HSE06+D3 run on zinc tin telluride (Zn₂Sn₃Te₅) (R3m) finished: average volume per atom = 29.7 Å3/atom
DFT (r2SCAN) run on lithium hafnium sulfide (LiHf₂S₄) (Fd-3m) finished: current spin polarisation (positive for majority spin) = 0.00 %, lowest intraband plasma frequency over all polarization directions = 2.81 eV, largest principal value of the plasma frequency tensor = 2.81 eV, ρ × λ = 23.2 10⁻¹⁶ Ω m², resistivity–mean free path product along the most favorable axis = 23.2 10⁻¹⁶ Ω m², product of bulk resistivity and mean free path along the least favourable axis = 23.2 10⁻¹⁶ Ω m²
r2SCAN+U run on β-Nb₂NiO₆ (remark: without LO-TO splitting) finished: highest phonon wavenumber at q = 0 (without LO–TO splitting) = 867 cm^-1 [observed: Nb2NiO6 (columbite, orthorhombic, Pbcn): highest zone-centre phonon = 882 cm⁻¹ (powder, 300 K, micro-Raman)]
DFT (r2SCAN) run on V₂TaO₆N (Pa-3) finished: bulk modulus B = 96 GPa
DFT (r2SCAN) run on magnesium chromium iridium sulfide (MgCrIrS₄) (Imma) finished: ΔH_f = -1.01 eV/atom
DFT (r2SCAN) run on Ta₂LaO₅N (P2₁) finished: bulk modulus B = 178 GPa
hybrid DFT (HSE06) run on LiCu2TaS4 (P-42m) finished: average volume per atom = 23.7 Å3/atom
r2SCAN+rVV10, without spin-orbit coupling, at 300 K run on orthorhombic Sb₂Se₃ (Pnma) finished: electron DOS mass = 1.46 m_0, valence-band DOS effective mass = 2.83 m_0
DFT (r2SCAN) run on NaCa2ScO4 (Cmmm), temperature: 300, grain: 20 finished: κ_ph ∥ c (300 K, BTE, r2SCAN) = 12.40 W/mK
r2SCAN+rVV10 run on barium platinum telluride (Ba₈PtTe₅) (R-3m) finished: ΔH_f = -1.61 eV/atom
AMSET without the carriers' screening of phonons (r2SCAN's bands fitted to HSE06's, with spin-orbit coupling) run on MgSb₂I₂ (P-3m1), temperature: 600, bands: hse06, carriers: holes, doping: 19 finished: S (AMSET, p = 10¹⁹ cm⁻³, T = 600 K) = 378 μV/K, AMSET-calculated p-type power factor maximized over carrier concentration at 600 K = 7.0 μW/(cm K²), doping-optimised p-type AMSET power factor along the most favourable axis at 600 K = 9.2 μW/(cm K²), thermoelectric power factor (PF) anisotropy ratio, best/worst axis, with hole doping optimized for the best axis (AMSET, T = 600 K) = 3.0, ZT_max (p-type, T = 600 K, κ_ph assumed) = 0.35
DFT (r2SCAN) run on V₆Cd₃HgAg₂Sr₄O₂₄ (P1) finished: average volume per atom = 14.6 Å3/atom
r2SCAN+rVV10 run on GaIn₃LiP₃TeS (C2) finished: r2SCAN phonon thermal conductivity in the a direction at 300 K from Boltzmann transport theory = 10.84 W/mK, lattice thermal conductivity along the b axis at 300 K (BTE, r2SCAN) = 2.53 W/mK, κ_ph ∥ c (300 K, BTE, r2SCAN) = 11.16 W/mK, phonon mean free path at 50% cumulative lattice thermal conductivity at 300 K (BTE, r2SCAN) = 88.8 nm, directionally averaged lattice thermal conductivity κ_l at 300 K for a monoisotopic composition (Peierls–Boltzmann equation, r2SCAN) = 8.34 W/mK, relative weight of four-phonon processes in the scattering of heat-conducting phonons at 300 K (r2SCAN Boltzmann transport) = 20.8 %
r2SCAN, for the best-conducting or the mean polarisation run on half-Heusler SnAuMg finished: lowest plasmon energy (best-conducting or mean polarization) = 2.14 eV
DFT (r2SCAN) run on Fe-Co-Ni compound Fe₄Co₃Ni (Im-3m) finished: average volume per atom = 11.4 Å3/atom
Boltzmann equation in PET-MAD, on a structure that the potential relaxed and DFT didn't run on MgAl2SiN4 (Cmc21), temperature: 300 finished: average κ_L at 300 K (MLIP, BTE) = 105.14 W/mK, highest principal lattice thermal conductivity at 300 K from the Peierls–Boltzmann equation with a machine-learned force field = 116.32 W/mK, lowest directional lattice thermal conductivity at 300 K from the Boltzmann transport equation with a machine-learning interatomic potential = 95.34 W/mK, lattice thermal conductivity anisotropy ratio κ_max/κ_min at 300 K (BTE, machine-learned potential) = 1.22, mean phonon thermal conductivity κ_ph at 300 K for isotopically pure material (Boltzmann transport, machine-learned force field) = 109.24 W/mK, average phonon linewidth as a percentage of frequency at 300 K from a BTE calculation with a machine learning potential (MLP) = 0.29 %